Calculated properties

alpha-tin monosulfide, substitutional Re on the Sn site, 1-in-16 replacement by r²SCAN+rVV10 -> substitution energy 3.7 eV
KTl₄Br₅ (Immm), Se_Br center (site 1 of 3), 1/15 substitution by PBEsol (remark: doubtful: it relaxed to a cell whose proportions differ from the given one's by over 8%) -> substitution energy 2.2 eV
VSn₂Se₆ (P3̄1m), isolated sheet, 2L by r²SCAN+rVV10 -> work function 5.9 eV
Al2B2P3Sb (R3m), neutral P vacancy (site 3 of 3), 32-atom cell by TM -> net spin moment of the cell 1 μB, largest spin moment on one atom 0.291 μB
ordered Ga₀.₂₅Al₀.₇₅N (I4̄2m), neutral Hᵢ center, 40-atom host supercell, chemical potentials taken from the elemental phases by HSE06 (remark: doubtful: it includes the strain energy of another functional's geometry) -> defect formation energy 3.6 eV
KHg2AlS4 (I222) by HSEsol+SOC -> calculated band gap 2.6 eV
(112̄0)-oriented Ir₃Co₄ surface (R3m), film 6.6 angstroms in thickness by PBEsol -> net moment 1.0 μB per atom
ordered In₀.₅Ga₀.₅Te (P3m1), Tl_In center (site 1 of 4), dopant: Tl, 8.33% by mTASK -> calculated widest gap near the Fermi level 1.057 eV, calculated gap between filled and empty levels 1.057 eV
MnAl (Pm3̄m), As_Mn center, 1/16 substitution by PBEsol+DMFT -> largest lasting moment of a d shell in the paramagnet 2.219 μB, largest instantaneous moment of a d shell 2.726 μB
(001)-oriented PdSbF₆ surface (Fm3̄m), film 12.5 angstroms in thickness by r2SCAN -> mean distance to the nearest neighbour 1.960 Å, distance between the film's outermost nuclei 12.35 Å, shortest distance between two atoms 1.870 Å
(110)-oriented Ba₂CaSeO₆ surface (Fm3̄m), film 11.5 angstroms in thickness by HISS+SOC -> calculated smallest direct gap 4.091 eV
SrMoN₃ (P1), As_N center (site 4 of 6), 1/18 substitution by HISS -> calculated widest gap near the Fermi level 1.583 eV, calculated gap between filled and empty levels 1.583 eV
ZrNb₂N₃ (R32), neutral V_Nb center (site 2 of 2), 48-atom host supercell, chemical potentials taken from the elemental phases by AM05 (remark: doubtful: it includes the strain energy of another functional's geometry) -> defect formation energy 1.6 eV
Sc₂S (P4/nmm) by PBEsol -> energy of formation -1.3 eV per atom
Ni4Zn3Ga (Pmma), neutral Ni vacancy (site 2 of 2), 32-atom cell by HSE06 -> density of states within about 0.4 eV of the Fermi level 0.292 states/eV per atom
Rb₂ZrCl₂I₄ (C2/m) by PBEsol (remark: doubtful) -> mean electron mass 1.30 electron masses
alpha-GeTe, Zn_Ge center, 1/16 substitution by HSE06 -> calculated widest gap near the Fermi level 0.833 eV, calculated gap between filled and empty levels 0.833 eV [experiment: undoped GeTe (distorted rock salt, R3m): band gap = 0.6 eV]
Al₈C₃N₄ (R3̄m) by HSE06 -> density of states within about 0.4 eV of the Fermi level 0.071 states/eV per atom
ordered Rb₀.₅K₀.₅FeSe₂ (C2) by WC -> largest spin moment on one atom 3.081 μB
Hf₃Co₂Ga₄ (P3), neutral Ga_Hf center, 27-atom host supercell, chemical potentials taken from the elemental phases by PBEsol -> defect formation energy 1.7 eV
AuAsO₄ (I4̄) by WC -> calculated widest gap near the Fermi level 1.857 eV, calculated gap between filled and empty levels 1.857 eV
L12 CrPt3 (Pm-3m), Ga substituting for Pt, 1 in 24 by r2SCAN -> density of states within about 0.4 eV of the Fermi level 0.966 states/eV per atom, spin polarisation near the Fermi level 55.63 %, net spin moment of the cell 24.13 μB, largest spin moment on one atom 3.244 μB
Hf₂TiS₂Se₄, Bi_S center in a sheet, 1/6 substitution by HSE06 (remark: doubtful) -> calculated widest gap near the Fermi level 0.345 eV, calculated gap between filled and empty levels 0.000 eV
(111)-oriented Fe surface (Fm3̄m), film 7.9 angstroms in thickness by PBEsol -> density of states within about 0.2 eV of the Fermi level 1.409 states/eV per atom, spin polarisation near the Fermi level 9.20 %
NbSn₂ (I4/mmm) by SOGGA -> density of states within about 0.2 eV of the Fermi level 0.389 states/eV per atom, mean Fermi velocity 5.813 10⁵ m/s
(101̄0)-oriented TiMoN₂ surface (P3̄m1), film 9.8 angstroms in thickness by LDA -> density of states within about 0.2 eV of the Fermi level 0.444 states/eV per atom
α-TeO₂ (P4₁2₁2), Ru_Te center, 1/8 substitution by RS-DDH -> calculated widest gap near the Fermi level 2.184 eV, calculated gap between filled and empty levels 2.184 eV, net spin moment of the cell 2 μB, largest spin moment on one atom 1.565 μB [experiment: undoped TeO2 (P41212): optical gap = 3.5 eV]
InPd₄Sb₃ (Imm2) by LDA (remark: doubtful: it includes the strain energy of another functional's geometry) -> energy of formation -0.4 eV per atom
Mn₂AuS₄ (Fd3̄m), neutral Au_S center, 28-atom host supercell, chemical potentials taken from the elemental phases by PET-OMat-S (machine-learned potential) -> defect formation energy 1.8 eV
(100)-oriented Ti₂RhSi₂ surface (P4/mbm), film 6.1 angstroms in thickness by r²SCAN+SOC -> surface energy 2.4 J/m²
Pt₃Se₄ (I4₁/amd) by PBEsol -> density of states within about 0.4 eV of the Fermi level 0.353 states/eV per atom
ordered Ga₀.₂₅Al₀.₇₅As (Cm), neutral Asᵢ center, 32-atom host supercell, chemical potentials taken from the elemental phases by PBEsol (remark: doubtful) -> defect formation energy 3.2 eV